Nb2TiSiC4 (P3m1), +4.5% shear strain between [1-100] and [0001] by HSE06 hybrid DFT → strain energy 5.537 meV per atom, shear stress component 3.319 GPa
BiAuSr₂O₆ (C2/m) by HSE06 hybrid DFT → calculated direct band gap 3.079 eV
SnGeSi₄ (I-4m2), [110]–[001] shear strain: +1.2% by DFT (PBEsol) (remark: doubtful: the differences between the cells may be largely numerical noise or rounding) → average κL at room temperature 32.17 W/mK, κph(300 K) perpendicular to the c axis 36.98 W/mK, c-axis phonon thermal conductivity κph at room temperature 22.55 W/mK, average lattice thermal conductivity of the isotopically pure crystal at room temperature 35.98 W/mK
cubic dimagnesium silicide, (111) in-plane biaxial strain of +1% by SevenNet-0+D3(BJ) (machine-learned potential) (remark: without LO-TO splitting) → highest-frequency Γ mode without LO–TO splitting 257 1/cm [lab value: unstrained Mg2Si (Fm-3m): highest zone-centre phonon = 266.9 cm⁻¹ (300 K, infrared-active TO mode)]
WZrS2Se2 (P3m1), on the lattice of WVS2Se2 by HSE06+D3(BJ) → electronic density of states near the Fermi level (within about 0.2 eV) 0.181 states/eV per atom
AgRhGeS4 (Imma), on the lattice of AgRhSnS4 by PBE0-1/3 → calculated direct band gap 2.615 eV
Li2InAlS2Se2 (P1) by HISS → calculated bandgap 4.08 eV
Al₃GaN₄ (R-3m), (0001) in-plane biaxial strain of -3%, no out-of-plane cell relaxation by MN15 → calculated direct band gap 8.052 eV [lab value: Al0.75Ga0.25N (alloy, wurtzite, P63mc): band gap = 5.25 eV (film, 300 K, deep-UV photoluminescence)]
Ru₃Sb₂ (P-3m1) by DFT (PBEsol) → formation energy from the elements 0.19 eV atom⁻¹
CuAu-ordered InCuTe2 (P-4m2) by SevenNet-l3i5 (machine-learned potential) → highest Γ-point phonon frequency of the simulation cell 166.4 1/cm
GaIn₄P₃Sb₂ (R3m) by r2SCAN meta-GGA → lowest ω_opt(Γ) (< 0 if imaginary) 29.13 1/cm
L12 Pd₃Pt, (001) in-plane biaxial strain of -3%, no out-of-plane cell relaxation by DFT-LDA → electronic density of states near the Fermi level (within about 0.2 eV) 1.766 states/eV per atom, strain energy 44.11 meV per atom, avg. in-plane stress (+ = tension) -19.32 GPa
L21 FeCo₂Si by SevenNet-0 (machine-learned potential) → lowest ω_opt(Γ) (< 0 if imaginary) 168.8 1/cm
elemental silicon (Ia-3) by PET-OMat-S (machine-learned potential) (remark: metallic, and in good metals electrons carry most of the heat; the lattice part leaves out scattering by electrons, so may be too high) → lowest ω_opt(Γ) (< 0 if imaginary) 165.6 1/cm, average κL at room temperature 28.57 W/mK, average lattice thermal conductivity of the isotopically pure crystal at room temperature 29.30 W/mK [lab value: thermal conductivity = 20 W/(m K) (polycrystal, 300 K, measured total)]
zinc indium selenide (Fd-3m) by PET-OMat-S (machine-learned potential) → average volume per atom 25.8 Å³ per atom [lab value: ZnIn2Se4 (I-4): volume = 26.60 Å³/atom (diffraction)]
MgInAlTe4 (I-4) by DFT (PBEsol) → harmonic average of the effective mass of holes over crystal directions 0.278 m_0, Voigt–Reuss–Hill shear modulus 14.88 GPa, E_VRH 37.75 GPa, C11 38.35 GPa, C12 20.75 GPa
Bi₂Mn₂Ba (P-3m1) by HISS (remark: not the ground state) → lowest ω_opt(Γ) (< 0 if imaginary) 46.94 1/cm
ZnGdAsO (R-3m) by DFT (PBEsol) → net magnetization 1.75 μ_B/atom
Ag₃W (Pmmm) by r2SCAN meta-GGA → D_calc 12.56 g/cm3, avg. NN distance rNN 2.692 Å, unit-cell edge length a 2.692 Å, lattice parameter b 4.219 Å, c 5.907 Å, ⟨dNN⟩ (Ag site, 12-fold coordination) 2.884 Å
Sc2SeTe (R-3m) by r2SCAN meta-GGA → electronic density of states near the Fermi level (within about 0.2 eV) 0.560 states/eV per atom, average electron speed at the Fermi level 3.291 10⁵ m/s, isotropically averaged Drude plasma energy 2.987 eV, ab-plane unscreened plasma frequency 3.447 eV, c-axis Drude plasma frequency 1.733 eV, orientation-averaged ρλ product 22.24 10⁻¹⁶ Ω m²
cubic perovskite MoBaO₃ (Pm-3m), (001) in-plane biaxial strain of +3.6% by v2-sregTM → electronic density of states near the Fermi level (within about 0.2 eV) 0.442 states/eV per atom
InAlSi₂O₇ (C2) by r2SCAN meta-GGA (remark: doubtful) → harmonic average of the effective mass of holes over crystal directions 2.291 m_0
PdTeO₃ (P2₁/m), (001) in-plane biaxial strain of +0.5% by GW (G0W0@r2SCAN) → calculated bandgap 1.84 eV
tantalum(III) nitride (P-62m) by TM → electronic density of states near the Fermi level (within about 0.2 eV) 0.093 states/eV per atom
Ba2IrZnO6 (Fm-3m), at 6 GPa by HSE06 hybrid DFT (remark: not the ground state) → calculated bandgap 1.50 eV
SnPbAg₂Cl₆ (R3) by PET-MAD-S 1.6 (machine-learned potential) → bulk modulus B0 21 GPa
Mg2NiPd (Fm-3m), on the lattice of Mg2NiCu by HSE06 hybrid DFT → net magnetization 0.11 μ_B/atom
Rh2O3(II)-type gallium sesquioxide by DFT (PBEsol) → average electronic part of the relative permittivity 4.690, orientationally averaged refractive index in the long-wavelength limit 2.166 [lab value: Ga2O3 (C2/m): refractive index = 1.88 (single crystal, at 980 nm, higher of two values); Ga2O3 (β, C2/m): electronic permittivity = 3.57]
Cs₃TeO₄Cl (P-43m) by MACE-MPA-0 (machine-learned potential) → average volume per atom 30.6 Å³ per atom
Y₂O₂BrI (P4mm) by MACE-MPA-0+D3(BJ) (machine-learned potential) (remark: doubtful: it relaxed to a cell whose proportions differ from the given one's by over 8%) → Voigt–Reuss–Hill shear modulus 39.34 GPa, E_VRH 95.72 GPa, C11 146.1 GPa, C12 33.71 GPa, C13 28.77 GPa, C33 67.21 GPa
InB₂P₃ (P3m1) by HISS → electronic density of states near the Fermi level (within about 0.2 eV) 0.155 states/eV per atom
beta-trisilicon tetranitride, [0001]–[1-100] shear strain: +3.38% by DFT-LDA → calculated bandgap 4.16 eV [lab value: unstrained Si3N4 (amorphous): band gap = 5.0 eV (stoichiometric)]